First-principles data

Calculations on orthorhombic NiPtCo (Imm2) (uniaxial strain ∥ [100]: +0.75%) with DFT (PBEsol) yield a N(E) within ~0.2 eV of EF of 0.964 states/eV per atom, an avg. Fermi velocity vF of 3.187 10⁵ m/s, a degree of spin polarisation around EF of -61.10 %, a highest spin magnetic moment among all atomic sites of 1.829 μ_B, an E_strained − E_unstrained of 0.726 meV/atom and a uniaxial tensile stress (negative in compression) of 2.549 GPa.
Calculations on hexagonal HfN (P6_3/mmc) (uniaxial strain ∥ [0001]: +3.6%) with PW91 yield a N(E) within ~0.2 eV of EF of 0.296 states/eV per atom.
Calculations on hexagonal TlSc2PAs2 (P-6m2) with WC yield a N(E) within ~0.2 eV of EF of 0.324 states/eV per atom.
Calculations on CoAuCuIn (F-43m) (-3.6% biaxial strain in the (110) plane, other dimensions held) with DFT (LDA) yield a N(E) within ~0.2 eV of EF of 0.647 states/eV per atom, an avg. Fermi velocity vF of 4.789 10⁵ m/s and an E_strained − E_unstrained of 54.75 meV/atom.
With DFT (PBEsol), we obtain for orthorhombic HgPbSSe (Pmm2) (remark: doubtful) a N(E) within ~0.2 eV of EF of 0.099 states/eV per atom.
Calculations on BiRuAl2O6 (R3) (at 5 GPa) with DFT (PBEsol) yield a N(E) within ~0.2 eV of EF of 0.422 states/eV per atom, a degree of spin polarisation around EF of -90.61 % and a highest spin magnetic moment among all atomic sites of 0.739 μ_B.
Calculations on EuGe2-type CaSi2 ((11-20) biaxial strain, ε = -1.5%) with DFT (LDA) yield a N(E) within ~0.2 eV of EF of 0.193 states/eV per atom, an avg. Fermi velocity vF of 6.607 10⁵ m/s and a half-trace of the in-plane stress tensor (compression negative) of -1.955 GPa.
With PW91, we obtain for rhombohedral Sr2N (R-3m) a N(E) within ~0.2 eV of EF of 0.330 states/eV per atom and an avg. Fermi velocity vF of 4.594 10⁵ m/s.
Calculations on tetragonal CoFeB2 (I-4m2) with DFT (PBE) yield a N(E) within ~0.2 eV of EF of 0.493 states/eV per atom, a degree of spin polarisation around EF of -50.09 % and a highest spin magnetic moment among all atomic sites of 1.647 μ_B.
Calculations on trigonal TiWS2Se2 (P3m1) (at p = 3 GPa) with DFT (PBE) yield a N(E) within ~0.2 eV of EF of 0.311 states/eV per atom.
Calculations on trigonal SnCuAg2 (P3m1) (at p = 5 GPa) with DFT (r2SCAN) yield a N(E) within ~0.2 eV of EF of 0.323 states/eV per atom.
With AM05, we obtain for CuSn (Pm-3m) a N(E) within ~0.2 eV of EF of 0.381 states/eV per atom and an avg. Fermi velocity vF of 12.79 10⁵ m/s.
Calculations on hexagonal ZrWS2Te2 (P-6m2) ((0001) biaxial strain, ε = +1.5%) with DFT (r2SCAN) yield a N(E) within ~0.2 eV of EF of 0.470 states/eV per atom.
Calculations on tetragonal CoCdO3 (P4/mmm) (at p = 8 GPa) with DFT (PBE) yield a N(E) within ~0.2 eV of EF of 0.636 states/eV per atom, a degree of spin polarisation around EF of -74.73 % and a highest spin magnetic moment among all atomic sites of 1.571 μ_B.
Calculations on trigonal VRuCN (P3m1) with DFT (PBE) yield a N(E) within ~0.2 eV of EF of 0.519 states/eV per atom.
Calculations on trigonal NbSiC2 (P3m1) with DFT (r2SCAN) yield a N(E) within ~0.2 eV of EF of 0.210 states/eV per atom.
Calculations on cubic Ta (Im-3m) (+2.4% strain along [110], no Poisson relaxation) with MS2 yield a N(E) within ~0.2 eV of EF of 1.375 states/eV per atom and an avg. Fermi velocity vF of 5.752 10⁵ m/s.
With DFT (r2SCAN), we obtain for tetragonal Fe7MnN2 (P4/mmm) a N(E) within ~0.2 eV of EF of 0.544 states/eV per atom, a degree of spin polarisation around EF of -62.77 % and a highest spin magnetic moment among all atomic sites of 3.785 μ_B.
With r²SCAN+D3(BJ), we obtain for trigonal ReMoSe3Te (P3m1) (at p = 6 GPa) a N(E) within ~0.2 eV of EF of 0.379 states/eV per atom, a degree of spin polarisation around EF of 59.65 % and a highest spin magnetic moment among all atomic sites of 0.837 μ_B.
With DFT (LDA), we obtain for tetragonal VNbN2 (P4/mmm) a N(E) within ~0.2 eV of EF of 0.712 states/eV per atom and an avg. Fermi velocity vF of 4.863 10⁵ m/s.
Calculations on tetragonal AgY2O4 (I4/mmm) with DFT (LDA) (remark: doubtful) yield a N(E) within ~0.2 eV of EF of 0.074 states/eV per atom.
With DFT (LDA), we obtain for monoclinic Bi2SbGaTe6 (Cm) ((100) biaxial strain, ε = -0.75%) (remark: doubtful) a N(E) within ~0.2 eV of EF of 0.154 states/eV per atom.
Calculations on trigonal Al2Co3Ti (P-3m1) with DFT (r2SCAN) yield a N(E) within ~0.2 eV of EF of 0.387 states/eV per atom, a degree of spin polarisation around EF of 72.58 % and a highest spin magnetic moment among all atomic sites of 0.694 μ_B.
Calculations on hexagonal PbInSi (P6_3/mmc) (fixed LiPbSi cell) with LAK yield a N(E) within ~0.2 eV of EF of 0.395 states/eV per atom.
Calculations on tetragonal Pt3Pd3CoMn (P-4m2) (fixed MnCoPd3Ni3 cell) with DFT (LDA) yield a N(E) within ~0.2 eV of EF of 1.373 states/eV per atom, a degree of spin polarisation around EF of -17.56 % and a highest spin magnetic moment among all atomic sites of 3.285 μ_B.
With DFT (PBE), we obtain for L12 FePd3 a N(E) within ~0.2 eV of EF of 0.833 states/eV per atom, a degree of spin polarisation around EF of -48.27 %, a highest spin magnetic moment among all atomic sites of 3.262 μ_B, a shear modulus (VRH average) of 60.12 GPa, a polycrystalline Young's modulus (Hill) of 160.7 GPa and a single-crystal elastic constant C11 of 211.7 GPa. When it is measured, the ordered moment is 2.73 μB (ordered AuCu3 type, for Fe) and the C11 is 206 GPa (L12 ordered (Cu3Au type), 80 K).
Calculations on tetragonal AgMo (P4/mmm) ((001) biaxial strain, ε = -1.2%) with DFT (PBEsol) yield a N(E) within ~0.2 eV of EF of 0.650 states/eV per atom, an avg. Fermi velocity vF of 5.943 10⁵ m/s and a half-trace of the in-plane stress tensor (compression negative) of -4.936 GPa.
With DFT (PBEsol), we obtain for monoclinic BiAlPd2Mn4 (Cm) (remark: not the ground state) a N(E) within ~0.2 eV of EF of 0.886 states/eV per atom, a degree of spin polarisation around EF of -46.57 % and a highest spin magnetic moment among all atomic sites of 3.442 μ_B.
With DFT (r2SCAN), we obtain for rock salt ZrN a N(E) within ~0.2 eV of EF of 0.312 states/eV per atom and an avg. Fermi velocity vF of 10.76 10⁵ m/s.
With DFT (r2SCAN), we obtain for alpha-Co ((0001) biaxial strain, ε = -0.8%) a N(E) within ~0.2 eV of EF of 0.782 states/eV per atom, an avg. Fermi velocity vF of 3.644 10⁵ m/s, a degree of spin polarisation around EF of -68.89 %, a highest spin magnetic moment among all atomic sites of 1.896 μ_B, an E_strained − E_unstrained of 2.270 meV/atom and a half-trace of the in-plane stress tensor (compression negative) of -4.272 GPa. In experiments on unstrained Co (P63/mmc), the ordered moment is 1.72 μB (for Co, 0 K, neutron diffraction).
Calculations on Heusler SnFe2Ti ((001) biaxial strain, ε = -1.5%) with DFT (PBEsol) (remark: doubtful) yield a N(E) within ~0.2 eV of EF of 0.150 states/eV per atom.
Calculations on SnMoS4 (Cm) with revPBE yield a N(E) within ~0.2 eV of EF of 0.338 states/eV per atom.